Simulation summary

EAM (force field) run on γ-TiCu (P4/nmm), +0.75% biaxial strain in the (110) plane finished: atomic volume = 15 Å³/atom [experiment: unstrained TiCu (P4/nmm): volume 14.22 Å³/atom (diffraction)]
DFT-PBEsol run on ordered Sn0.25Ge0.375Si0.375 (Cm), uniaxially strained by +2% along [100] finished: atomic volume = 25 Å³/atom